* cubic Laves phase Co2Zr: PBE ΔHf -0.33 eV/atom; vs measured: formation enthalpy = -107 kJ/mol (298 K, direct synthesis calorimetry)
* BaZnF4 (Cmc21): vdW-DF2 average volume per atom 16.1 Å³/atom; vs measured: volume = 14.79 Å³/atom (10 K, diffraction)
* half-Heusler TiPtSn (F-43m): r2SCAN+D4 average volume per atom 19.6 Å³/atom; vs measured: volume = 19.48 Å³/atom (diffraction)
* Fe12SrO19 (P63/mmc): PBE0 computed Eg (direct) 3.86 eV; vs measured: smallest direct gap = 1.7 eV